monoclinic CaV₂O₅ (P2₁/m), Cl_O defect (next to 3 V), 1 in every 20 substituted / MS-B86bl / calculated HOMO-LUMO gap: 0.296 eV
monoclinic In₃PAsSb (Pm), Cd_In defect (site 1 of 6), dopant: Cd, 8.33% / DFT (PBEsol) / calculated HOMO-LUMO gap: 0.000 eV
rhombohedral Bi₂Se₃, Co_Bi defect, 1 in every 14 substituted / evGW@r2SCAN (remark: doubtful) / calculated HOMO-LUMO gap: 0.714 eV
triclinic ZnFePO₅ (P1̄), neutral Fe_Zn defect, calculated in a cell of 32 atoms / HISS / calculated HOMO-LUMO gap: 3.042 eV / cell spin magnetic moment: 4 μ_B / largest atomic spin magnetic moment: 4.173 μ_B
orthorhombic SrHfO₃ (Cmcm), Na_Sr defect (4-fold site), dopant: Na, 25% / HSE06 hybrid DFT / calculated HOMO-LUMO gap: 0.000 eV / cell spin magnetic moment: 1 μ_B / largest atomic spin magnetic moment: 0.284 μ_B
tetragonal PdS, N_S defect, 1 in every 16 substituted / DFT (PBEsol) / calculated HOMO-LUMO gap: 0.000 eV
cinnabar-type HgTe, Co_Hg defect, dopant: Co, 8.33% / DFT (PBEsol) (remark: doubtful: the moment doesn't fit the electron count, so bands are partly filled on this k-mesh) / calculated HOMO-LUMO gap: 0.000 eV
orthorhombic Hf₂WIrO₈ (Cmmm), neutral Va_Hf defect, calculated in a cell of 24 atoms / TPSSh / calculated HOMO-LUMO gap: 0.615 eV / cell spin magnetic moment: 2 μ_B / largest atomic spin magnetic moment: 1.050 μ_B
rock-salt MgSe (Fm-3m), Co substituting for Mg, 1 in 27 / DD-PBE0 / calculated HOMO-LUMO gap: 2.468 eV / cell spin magnetic moment: 3 μ_B / largest atomic spin magnetic moment: 2.473 μ_B
ZrRuIrAl (F-43m), Co substituting for Ru, 1 in 8 / HLE17 / calculated HOMO-LUMO gap: 0.000 eV
triclinic CuWO₄ / HSE06 hybrid DFT (remark: not the ground state) / calculated HOMO-LUMO gap: 2.919 eV / largest atomic spin magnetic moment: 0.781 μ_B; vs expt.: ordered moment 0.67 μB (for Cu)
rhombohedral MgCN₂ (R3̄m), Cr_Mg defect, 1 in every 16 substituted / HSE06 hybrid DFT / calculated HOMO-LUMO gap: 2.314 eV / cell spin magnetic moment: 4 μ_B / largest atomic spin magnetic moment: 3.624 μ_B
MgAg2GeS4 (Pmn21), Pb substituting for Ag, 6.25% Pb / HSE06 hybrid DFT / calculated HOMO-LUMO gap: 0.000 eV
triclinic ordered In₀.₁Al₀.₉Sb (P1), neutral Va_Sb defect (site 3 of 10), calculated in a cell of 40 atoms / r2SCAN+D4 / calculated HOMO-LUMO gap: 0.000 eV
HfSe3 (P21/m), Rh substituting for Hf, 1 in 8 / TM / calculated HOMO-LUMO gap: 0.000 eV
trigonal GaAlAsSb (P3m1), Bi_Sb defect (next to 4 Ga), 1 in every 9 substituted / PBEsol+D3(BJ) / calculated HOMO-LUMO gap: 0.000 eV
tetragonal BaSrMnO₄ (I4mm), Fe_Mn defect, 1 in every 4 substituted / r2SCAN meta-GGA / calculated HOMO-LUMO gap: 0.182 eV
orthorhombic ordered Sn₀.₅Ge₀.₅Se (Pmn2₁), Al_Sn defect, dopant: Al, 25% / rev-vdW-DF2 / calculated HOMO-LUMO gap: 0.096 eV
GeSi13 (C2), neutral Si vacancy (site 5 of 7), 56-atom cell / HSE06 hybrid DFT / calculated HOMO-LUMO gap: 0.000 eV
Han purple (BaCuSi₂O₆) (I4/mmm), neutral Cu_Si defect, calculated in a cell of 40 atoms / HSE06 hybrid DFT / calculated HOMO-LUMO gap: 1.495 eV / cell spin magnetic moment: 3 μ_B / largest atomic spin magnetic moment: 0.781 μ_B
Hg2GeSiAs4 (I-4) / DFT (PBEsol) / calculated HOMO-LUMO gap: 0.000 eV
trigonal In₅AlAs₆ (P31m), neutral Va_As defect (site 1 of 3), calculated in a cell of 36 atoms / DFT (PBEsol) / calculated HOMO-LUMO gap: 0.000 eV
rhombohedral AuAgF₆ (R3̄), Hg_Au defect, 1 in every 4 substituted / r2SCANh (remark: doubtful: the moment doesn't fit the electron count, so bands are partly filled on this k-mesh) / calculated HOMO-LUMO gap: 0.000 eV / cell spin magnetic moment: 1.5 μ_B / largest atomic spin magnetic moment: 0.429 μ_B
Ge2Si3 (I-4m2), neutral Si vacancy (site 2 of 3), 30-atom cell / HSE06 hybrid DFT / calculated HOMO-LUMO gap: 0.000 eV